Calculated properties

At the LDA level, the (11-20) surface of ZrWC (P3m1) (7.8 Å film) shows a mean density of states in a window of roughly ±0.2 eV centred on E_F of 0.711 states/eV per atom.

As measured, the (001) surface of Ag (Fm-3m) has a work function of 4.64 eV (fcc, single crystal, (001) face). At the LDA level, the (001) face of Ag (4.0 Å thick film) shows a work function Φ of 4.85 eV.

Experiment gives Fe (δ, Im-3m) a mean surface energy of 2.08 J/m² (solid at melting point). According to LDA, the (001) surface of bcc Fe (Im-3m) (8.5 Å film) (remark: doubtful: it includes the strain energy of another functional's geometry) has a surface energy σ of 3.52 J/m^2.

As measured, LiMgN (Pnma) has a = 7.159, b = 3.507, c = 5.014 Å (powder, on the paper's own axes). At the PBEsol level, LiMgN (Pnma) shows an a-axis lattice constant of 7.151 Å, a unit cell dimension b of 3.480 Å and a cell parameter along the c axis of 4.989 Å.

According to MACE-MPA-0+D3(BJ) (machine-learned potential), a 2D sheet of Ge₂CO₂ (I4̄m2) (4L) has an energy of cleavage of 0.79 J/m^2.

At the LDA level, a neutral Pt vacancy (next to 4 Ge and 4 Ti) in Ti2Pt2SiGe (P-4m2) (24-atom cell) shows a calculated occupied-unoccupied gap of 0.060 eV.

According to r2SCAN, a neutral Si vacancy (site 2 of 2) in Si3GeO8 (C2) (48-atom cell) has a net magnetic moment of the simulation cell (spin only) of 4 μ_B and a largest on-site spin moment of 0.745 μ_B.

At the HSE06@PBE level, the (100) face of HfZrO₄ (Pmmn) (5.4 Å thick film) shows a conduction band minimum below the vacuum level of 1.51 eV.

Experiment gives (In0.25Ga0.75)2O3 (alloy) a band gap of 4.55 eV (film). At the PBEsol level, InGa₃O₆ (R3) shows a calculated maximum gap around the Fermi energy of 2.096 eV and a calculated occupied-unoccupied gap of 2.096 eV.

According to PBE+D3(BJ), a 2D sheet of ZrSe₃ (P2₁/m) (2L) (remark: doubtful) has a mean density of states in a window of roughly ±0.2 eV centred on E_F of 0.103 states/eV per atom.

According to PBEsol+SOC, the (101̄0) face of hexagonal close-packed Os (14.2 Å thick film) has a mean density of states in a window of roughly ±0.2 eV centred on E_F of 0.891 states/eV per atom.

According to PBE, the (112̄0) face of InGaP₂ (R3̄m) (7.6 Å thick film) has a work function Φ of 4.84 eV.

At the LDA level, the (111) face of Li₃As (Pm3̄m) (9.1 Å thick film) (remark: doubtful: it includes the strain energy of another functional's geometry) shows a surface energy σ of 0.62 J/m^2.

At the PET-OMAD-S (machine-learned potential) level, the (001) surface of WMo2 (I4/mmm) (18.8 Å film) shows a surface energy σ of 3.57 J/m^2.

At the PBE+D3(BJ) level, Al4Te2SeS (P3m1) shows an a-axis lattice constant of 3.859 Å and a cell parameter along the c axis of 16.47 Å.

At the SevenNet-l3i5 (machine-learned potential) level, the (112̄0) face of CuCrSe₂ (R3m) (3.7 Å thick film) shows a surface energy σ of 0.39 J/m^2.